According to GFN1-xTB (tight binding), ordered In₀.₄Ga₀.₂Al₀.₄P in R3m has a volume per atom of 23.3 Å³ per atom.

According to optB88-vdW, TiO2-II in Pbcn (+1.6% uniaxial strain along [001]) has a volume per atom of 10.5 Å³ per atom. Experiment gives unstrained TiO2 (P42/mnm) a volume of 10.39 Å³/atom (diffraction).

According to PET-MAD-S 1.6 (machine-learned potential), WTi₃Si₄ in Pmm2 (-0.5% equibiaxial strain in (001)) has a volume per atom of 14.6 Å³ per atom.

At the MACE-MPA-0 (machine-learned potential) level, Co₆PdGaN₂ in P4/mmm shows a volume per atom of 10.5 Å³ per atom.